[PW91] fluorite MgF2 (space group Fm-3m, #225): volume per atom = 10.3 Å^3/atom [experiment: MgF2 (P42/mnm): volume 10.88 Å³/atom (diffraction)]
[DFT-PBEsol] cotunnite SrF2, (001) surface, 14.8 Å film: specific surface energy = 0.54 J/m2 [experiment: SrF2 (fluorite, Fm-3m): surface energy 0.356 J/m² (controlled cleavage)]
[MACE-MPA-0 (machine-learned potential)] Al3InC3 (space group P-6m2, #187), neutral missing C atom (v_C) (4-fold site), 28-atom cell, from the pure elements: defect formation energy = -1.56 eV
[GLLB-SC] MoW2S4Se2 (space group Cm, #8): computed Eg (direct) = 1.919 eV
[DFT-PBE] Ti2HfCN2 (space group Imm2), Zr substituting for Ti (site 2 of 2), 1 in 10: DOS within ~0.4 eV of EF = 0.342 states/eV per atom
[r2SCAN+D3(BJ)] Ga2SeS (space group P6_3mc, #186), S-site Cl (Cl_S), under -1.5% of biaxial strain in the (0001) plane, 12.5% Cl (remark: doubtful: the moment doesn't fit the electron count, so bands are partly filled on this k-mesh): total spin moment ms of the cell = 0.778 μ_B, maximum atom-resolved spin moment = 0.046 μ_B
[DFT-PBEsol] InPd2Sr2 (space group C2/c, #15): volume per atom = 24.9 Å^3/atom [experiment: volume 25.54 Å³/atom (diffraction)]
[RPBE] MnGe (space group P2_13, #198), (001) surface, 4.6 Å film: work function = 4.22 eV
[PBE0@PBE] Al2GaInN4 (space group Cm, #8), (010) surface, 8.1 Å film: computed Eg (direct) = 3.393 eV
[optB88-vdW] SnMg8Si2Ge (space group I4/mmm, #139): energy of mixing ΔE_mix (reference states: Mg4SiGe and Mg4SnSi, both in space group P4/mmm) = 2.202 meV per atom
[DFT-PBE] SnSi2 (space group Imm2, #44): formation energy = 0.12 eV atom⁻¹
[PBE+D3(BJ)] CuTe2Cl (space group P2_1/c, #14), two-dimensional (2D) nanosheet, 3 layers: E_vac − E_VBM = 5.02 eV
[DFT (LDA)] SnBa2 (space group Pnma, #62), (010) surface, 11.4 Å film: electron affinity (EA) = 1.17 eV
[DFT-PBE] ZrHfN2 (space group P-3m1, #164), neutral missing N atom (v_N) (next to 3 Hf and 3 Zr), 32-atom cell, from the pure elements (remark: doubtful: it includes the strain energy of another functional's geometry): defect formation energy = 3.47 eV
[DFT-PBEsol] Mg3Li2As2Se (space group P4/mmm, #123), neutral missing Mg atom (v_Mg) (6-fold site), 32-atom cell: mean outward relaxation of the nearest neighbours around the defect = 0.135 angstrom, maximum change in position of a host atom = 0.300 angstrom
[DFT-PBE] Al4CuRu (space group I422, #97): DOS within ~0.4 eV of EF = 0.487 states/eV per atom
[vdW-DF-C09] NbYO4 (space group P2_1, #4), (100) surface, 15.3 Å film: electron affinity (EA) = 4.23 eV
[PBE+D3] Al4P3As (space group R3m, #160), (11-20) surface, 9.8 Å film (remark: doubtful: it includes the strain energy of another functional's geometry): specific surface energy = 1.04 J/m2
[hybrid DFT (HSE06)] TiO2-II: computed band gap Eg = 4.13 eV [experiment: TiO2 (Pbcn): band gap 3.18 eV (powder, nanostructure, valence-loss EELS and UV-VIS diffuse reflectance)]
[optB88-vdW] V3NbSe8 (space group C2/m, #12): magnetic moment = 0.33 μB/atom
[revPBE] zinc-blende CdTe (space group F-43m, #216), (110) surface, 11.7 Å film: computed Eg (direct) = 1.308 eV [experiment: bulk CdTe (β, F-43m): band gap 1.44 eV (300 K)]
[AM05] Pb4InTe5 (space group I4/mmm, #139), (100) surface, 4.5 Å film (remark: doubtful: it includes the strain energy of another functional's geometry): specific surface energy = 0.21 J/m2
[DFT (LDA)] Si5C3 (space group P1), neutral Si vacancy (next to 4 C), 32-atom cell, C-rich (remark: doubtful: it includes the strain energy of another functional's geometry): defect formation energy = 4.80 eV
[DFT-PBEsol] Cu2SrSb2 (space group P4/nmm, #129): lattice parameter a = 4.524 angstrom, c-axis lattice parameter = 10.66 angstrom, D_calc = 6.974 g/cm^3, mean distance to the closest neighbouring atom = 2.756 angstrom, closest atom–atom distance = 2.542 angstrom [experiment: a = 4.516, c = 10.901 Å (CaBe2Ge2-type tetragonal, 300 K, powder XRD)]
[r2SCAN+rVV10] Al2RhRu3Ti2 (space group P4/mmm, #123), Rh-site Au (Au_Rh), 1 in 4: DOS within ~0.4 eV of EF = 0.411 states/eV per atom
[DFT-PBEsol] BiNaF6 (space group Fm-3m, #225), (001) surface, 4.3 Å film: computed Eg (direct) = 3.230 eV
[hybrid DFT (HSE06)] BiAgS (space group Pnma, #62), (010) surface, 4.4 Å film: E_vac − E_VBM = 5.43 eV
[DFT (r2SCAN)] SnPbS2 (space group Amm2, #38), (010) surface, 8.2 Å film: electron affinity (EA) = 3.96 eV
[DFT-PBEsol] AgCsBr2 (space group P2_1/m, #11), Br-site Te (Te_Br) (4-fold site), 1 in 16: computed width of the largest electronic gap close to EF = 1.518 eV, computed HOMO-LUMO energy gap ΔEHL = 0.000 eV
[DFT-PBE] Zn4CdMgO6 (space group Cm, #8): volume per atom = 13.0 Å^3/atom
[DFT-PBE] Al4PAs2Sb (space group R3m, #160): bulk modulus B = 64 GPa
[DFT-PBEsol] PdNbY (space group I4mm, #107), (110) surface, 11.4 Å film: DOS within ~0.2 eV of EF = 1.057 states/eV per atom